Simulation summary

HgZn5Se6 (Pm); r2SCAN+D3(BJ); calculated widest gap near the Fermi level: 1.160 eV; calculated gap between filled and empty levels: 1.160 eV
SnBiSbTe4 (C2/m); r2SCAN; calculated widest gap near the Fermi level: 0.512 eV; calculated gap between filled and empty levels: 0.512 eV
PdNiSi4 (R-3m), (11-20) surface plane, 5.9 Å thick film; r2SCAN (remark: doubtful: it includes the strain energy of another functional's geometry); surface energy: 1.15 J/m²
CdZn5Se5Te (Cm), neutral Se interstitial, 36-atom cell; LDA; calculated widest gap near the Fermi level: 0.790 eV; calculated gap between filled and empty levels: 0.790 eV
TiIrO4 (Cmmm), N_i^0 center, 24-atom cell, chemical potentials of the pure elements; PBE (remark: doubtful: it includes the strain energy of another functional's geometry); defect formation energy: 3.95 eV
SnGeTe2 (Cm); PET-OMat-S (machine-learned potential); volume: 30.8 Å³ per atom
TaNbC (P3m1); PET-OMAD-S (machine-learned potential); lowest optical phonon at the zone centre (negative if imaginary): 139.4 cm⁻¹
NbMoN2 (P3m1), Vac_Mo^0 center (site 2 of 2), supercell of 32 atoms; PBE; mean outward shift of the defect site's first shell of neighbours: 0.029 Å; largest shift of a host atom: 0.127 Å
Pt3NiGeSi3 (Pm); PBEsol; lattice constant a: 5.494 Å; lattice constant b: 3.562 Å; lattice constant c: 5.910 Å
Ta2Nb4O15 (Cm); r2SCAN; density: 5.980 g/cm³; lattice constant a: 12.65 Å; lattice constant b: 7.036 Å; lattice constant c: 7.157 Å; β of the conventional cell: 121.9 °; mean distance from Ta to its 5 nearest neighbours: 1.997 Å
HfNbC2 (Pmmm), Ti_Hf center, +0.8% (100) biaxial strain ({110} of the parent cubic lattice), 1 out of 8 replaced; r2SCAN; density of states within about 0.4 eV of the Fermi level: 0.268 states/eV per atom
Ga2TeS (P-6m2); PBE0; calculated band gap: 1.33 eV
Ga2TeSe (P63mc), sheet, 2 layers; HSE06@PBE; calculated band gap: 1.66 eV [experimental value: GaTe0.5Se0.5 (alloy, monoclinic, C2/m): band gap 1.8 eV (nanostructure, photoluminescence)]
A15 vanadium-gallium (Pm-3n); SevenNet-0 (machine-learned potential); volume: 13.7 Å³ per atom
PtNiSiGe (P21), (100) surface plane, 10.8 Å thick film; rev-vdW-DF2; work function: 4.97 eV
aluminum niobate (Pbcn), N_O center (next to 1 Al and 2 Nb), 1-in-32 replacement; r2SCAN; lattice constant a: 4.489 Å; lattice constant b: 11.31 Å; lattice constant c: 4.765 Å; mean distance from the doped site to its 3 nearest neighbours: 2.045 Å; change in volume per atom: 0.495 %